* orthorhombic NiFe(CN)₄ (No. 65): r2SCAN meta-GGA formation energy 0.3 eV per atom
* Si3O4F4 (P212121): r2SCAN meta-GGA formation energy -3.2 eV per atom
* rhombohedral Sc₂Al₂CO₄ (No. 160): HSE06 hybrid DFT computed band gap 2.4 eV
* Sb2SeS2 (P21): r2SCAN+rVV10 formation energy -0.3 eV per atom
* cubic CaNi (No. 221): r2SCAN meta-GGA volume 20 Å³ per atom
* hexagonal LiNi₂ZnB₂ (No. 180): r2SCAN meta-GGA density 5.82 g/cm³, cohesive energy 4.39 eV/atom, states at Fermi level 0.305 per eV per atom
* monoclinic Ca₂MnSbO₆ (No. 11): r2SCAN+U spin polarisation of a current along its best direction 0.0 %, largest altermagnetic splitting 0.00 eV, mean altermagnetic splitting 0.000 eV, lead of the best altermagnetic order over the best other -6.7 meV per magnetic atom
* orthorhombic Cd(NH₂)I (No. 51): optB86b-vdW volume 19 Å³ per atom
* Cr2VO3(OH)3 (Pmn21): r2SCAN+U+rVV10 largest atomic moment 2.41 μB, magnetisation 0.00 T, lead of parallel spins over the best other order -8 meV per magnetic atom
* hexagonal LiLa (No. 187): DFT (PBE) volume 30 Å³ per atom
* orthorhombic gadolinium manganite: DFT (PBE) volume 12 Å³ per atom; vs observed: volume = 11.59 Å³/atom (diffraction)
* orthorhombic RbAuBi (No. 74): r2SCAN+rVV10 density 7.89 g/cm³, energy above competing phases 25 meV/atom, cohesive energy 2.74 eV/atom, states at Fermi level 0.05 per eV per atom
* monoclinic LiSc₂Al₂Si₂ (No. 12): DFT (PBE) density 2.83 g/cm³, energy above competing phases 72 meV/atom, cohesive energy 4.18 eV/atom, states at Fermi level 0.45 per eV per atom
* monoclinic CeSnF₇ (No. 4): r2SCAN+U (remark: the magnetic order is undecided) magnetic moment 0.1 μB per atom
* cubic Li₁₁Pd₂Pt₃ (No. 221): r2SCAN meta-GGA volume 14 Å³ per atom
* FeO(SO4) (P4/n): r2SCAN meta-GGA formation energy -1.3 eV per atom
* monoclinic KMnFeO₄ (No. 11): r2SCAN+U volume 13 Å³ per atom
* hexagonal Re₄Cu₃C (No. 187): r2SCAN meta-GGA shear modulus 112 GPa, Young's modulus 293 GPa
* monoclinic MgNiMnF₆ (No. 12): DFT (PBE) largest atomic moment 4.16 μB, magnetisation 0.53 T, lead of parallel spins over the best other order -43 meV per magnetic atom
* tetragonal NaAg₂TiS₄ (No. 111): r2SCAN meta-GGA volume 25 Å³ per atom
* tetragonal Rb₂NaZrF₆ (No. 139): r2SCAN meta-GGA (remark: the magnetic order is undecided) magnetic moment 0.1 μB per atom
* orthorhombic perovskite YGaO₃, non-spin-polarized: r2SCAN meta-GGA density 6.25 g/cm³, cohesive energy 6.10 eV/atom
* LiNi4CuSi2 (P4/mmm): r2SCAN meta-GGA magnetic moment 0.0 μB per atom
* Yb2O3 (C2/m): r2SCAN meta-GGA formation energy -3.4 eV per atom; vs observed: Yb2O3 (C-type cubic (bixbyite), Ia-3): formation enthalpy = -1810 kJ/mol (298 K)
* LiGaO2 (Pna21): HSE06 hybrid DFT computed least direct gap 5.09 eV, density 4.18 g/cm³, energy above competing phases -100 meV/atom; vs observed: optical gap = 5.6 eV (at an unstated temperature, on a sample made by ion exchange), density = 4.19 g/cm³ (orthorhombic, class 2mm)
* tetragonal GdPt₂ (No. 141): r2SCAN meta-GGA density 14.15 g/cm³, cohesive energy 6.13 eV/atom, states at Fermi level 0.37 per eV per atom
* orthorhombic Cs₄PdSn₄ (No. 23): r2SCAN meta-GGA formation energy -0.4 eV per atom
* hexagonal LaCoN (No. 194): r2SCAN meta-GGA magnetic moment 0.0 μB per atom
* hexagonal HfMn₆Sn₅Sb (No. 187): r2SCAN meta-GGA density 8.46 g/cm³, cohesive energy 3.53 eV/atom, states at Fermi level 0.791 per eV per atom
* rhombohedral UZr₂TaN₄ (No. 160): r2SCAN meta-GGA (remark: the magnetic order is undecided) largest atomic moment 1.52 μB, magnetisation 0.00 T, size of the spin polarisation at Fermi level 0.0 %, lead of parallel spins over the best other order -3.5 meV per magnetic atom
* Bi2S3 (Pnma): HSE06+D3 computed band gap 1.8 eV; vs observed: band gap = 1.3 eV (orthorhombic)
* orthorhombic Ba₂CdAs₂ (No. 36): r2SCAN meta-GGA density 5.42 g/cm³, energy above competing phases -70 meV/atom, cohesive energy 3.34 eV/atom